{"compound": "neodymium oxide", "space_group": "P-3m1, no. 164", "method": "r²SCAN", "average volume per atom [Å³ per atom]": 15.1, "measured": "Nd2O3 (P321): volume 15.35 Å³/atom (diffraction)"}
{"compound": "orthorhombic antimony selenide", "space_group": "Pnma, no. 62", "system": "+3% biaxial strain in the (100) plane", "method": "MACE-MPA-0+D3(BJ) (machine-learned potential)", "average volume per atom [Å³ per atom]": 28.2, "measured": "unstrained Sb2Se3 (Pnma): volume 27.09 Å³/atom (diffraction)"}
{"compound": "Al1 As3 Ga4 P2", "space_group": "R3m, no. 160", "system": "-1.5% biaxial strain in the (0001) plane", "method": "GFN1-xTB (tight binding)", "average volume per atom [Å³ per atom]": 22.4}
{"compound": "ZrSi3C4", "space_group": "R3m", "method": "PBEsol", "average volume per atom [Å³ per atom]": 11.7}
{"compound": "α-germanium telluride", "system": "-2.4% biaxial strain in the (10-10) plane", "method": "PET-OMAD-S (machine-learned potential)", "average volume per atom [Å³ per atom]": 25.8, "measured": "unstrained GeTe (Fm-3m): volume 27.16 Å³/atom (diffraction)"}
{"compound": "As1 Ga1 In1 N1", "space_group": "P3m1, no. 156", "system": "+1% uniaxial strain along [0001]", "method": "PET-MAD-S 1.6 (machine-learned potential)", "average volume per atom [Å³ per atom]": 19.1}
{"compound": "Pb2MoWO8", "space_group": "I-4", "system": "-2% uniaxial strain along [110]", "method": "PET-OMat-S (machine-learned potential)", "average volume per atom [Å³ per atom]": 15.5}
{"compound": "B2 N1 P1", "space_group": "P-6m2, no. 187", "method": "GFN1-xTB (tight binding)", "remark": "doubtful: it relaxed to a cell whose proportions differ from the given one's by over 8%", "average volume per atom [Å³ per atom]": 11.7}
{"compound": "Cd1 Li2 O4 Si1", "space_group": "C222_1, no. 20", "system": "+0.5% uniaxial strain along [001]", "method": "PBE", "average volume per atom [Å³ per atom]": 12.1, "measured": "unstrained Cd1 Li2 O4 Si1 (Pnma): volume 11.11 Å³/atom (diffraction)"}
{"compound": "Ba2 O6 Ti1 Zr1", "space_group": "Amm2, no. 38", "method": "rigid-ion Morse (force field)", "remark": "doubtful", "average volume per atom [Å³ per atom]": 13.9}
{"compound": "SiGe", "space_group": "P3m1", "method": "PET-OMAD-S (machine-learned potential)", "average volume per atom [Å³ per atom]": 21.3}
{"compound": "Ge3 Pd6 Si3 Ti1", "space_group": "P-6m2, no. 187", "method": "PET-OMat-S (machine-learned potential)", "average volume per atom [Å³ per atom]": 16.1}
{"compound": "chalcopyrite magnesium silicon nitride", "method": "PW91", "average volume per atom [Å³ per atom]": 10.9}
{"compound": "niobium arsenide", "space_group": "I4_1md, no. 109", "system": "-1% biaxial strain in the (110) plane", "method": "SCAN", "average volume per atom [Å³ per atom]": 17.2, "measured": "unstrained NbAs (I41md): volume 17.39 Å³/atom (diffraction)"}
{"compound": "Co1 Mo1 Ru1 Ti3", "space_group": "P4mm, no. 99", "system": "-1% biaxial strain in the (001) plane", "method": "PBE", "average volume per atom [Å³ per atom]": 14.4}
{"compound": "Al2 La1 O6 Sc1", "space_group": "Imm2, no. 44", "method": "PBE", "average volume per atom [Å³ per atom]": 10.5}
{"compound": "ordered Sn0.125Si0.875C", "space_group": "P3m1, no. 156", "method": "PET-OMat-S+D3(BJ) (machine-learned potential)", "average volume per atom [Å³ per atom]": 10.9}
{"compound": "As1 Na1 S1 Se1", "space_group": "R3m, no. 160", "method": "PBE", "average volume per atom [Å³ per atom]": 22.1}
{"compound": "ordered AlSe0.625S0.375", "space_group": "Pm, no. 6", "method": "PET-OMat-S+D3(BJ) (machine-learned potential)", "average volume per atom [Å³ per atom]": 23.5}
{"compound": "cadmium gallate", "space_group": "I-4, no. 82", "method": "PBEsol", "average volume per atom [Å³ per atom]": 14.3}
{"compound": "Co1 Ru1 Si4", "space_group": "P4/mmm, no. 123", "method": "SevenNet-0 (machine-learned potential)", "average volume per atom [Å³ per atom]": 13.9}
{"compound": "BiVSe4", "space_group": "Cmcm", "method": "PET-OMat-S (machine-learned potential)", "average volume per atom [Å³ per atom]": 32.1}
{"compound": "O6 Si2 Sn1", "space_group": "C222, no. 21", "method": "rigid-ion Morse (force field)", "average volume per atom [Å³ per atom]": 16.8}
{"compound": "CSi5", "space_group": "P3m1", "method": "PBEsol", "average volume per atom [Å³ per atom]": 16.6}
{"compound": "Mo1 S9 W2", "space_group": "Cmmm, no. 65", "method": "GFN1-xTB (tight binding)", "average volume per atom [Å³ per atom]": 27.5}
{"compound": "Ca1 Mo1 O6 Pb2", "space_group": "Fm-3m, no. 225", "method": "PBE", "average volume per atom [Å³ per atom]": 14.5}
{"compound": "beta-silicon nitride", "system": "started as P63", "method": "SevenNet-l3i5 (machine-learned potential)", "average volume per atom [Å³ per atom]": 10.6, "measured": "volume 10.39 Å³/atom (150 K, diffraction)"}
{"compound": "Ag1 Al1", "space_group": "Pm-3m, no. 221", "method": "EAM (force field)", "average volume per atom [Å³ per atom]": 17.9, "measured": "Ag1 Al1 (R-3m): volume 17.18 Å³/atom (diffraction)"}
{"compound": "iron", "space_group": "I-43m, no. 217", "method": "PET-OMat-S (machine-learned potential)", "average volume per atom [Å³ per atom]": 10.7, "measured": "Fe (Im-3m): volume 11.73 Å³/atom (diffraction)"}
{"compound": "S10 Ta3 V1", "space_group": "Pmm2, no. 25", "system": "at 4 GPa", "method": "PBE", "average volume per atom [Å³ per atom]": 21.1}
{"compound": "Cu2 F1 N1", "space_group": "P-4m2, no. 115", "method": "PET-MAD-S 1.6 (machine-learned potential)", "average volume per atom [Å³ per atom]": 11.5}
{"compound": "TlSe-type thallium indium disulfide", "method": "PBEsol", "average volume per atom [Å³ per atom]": 24.8, "measured": "TlInS2 (P63/mmc): volume 23.43 Å³/atom (diffraction)"}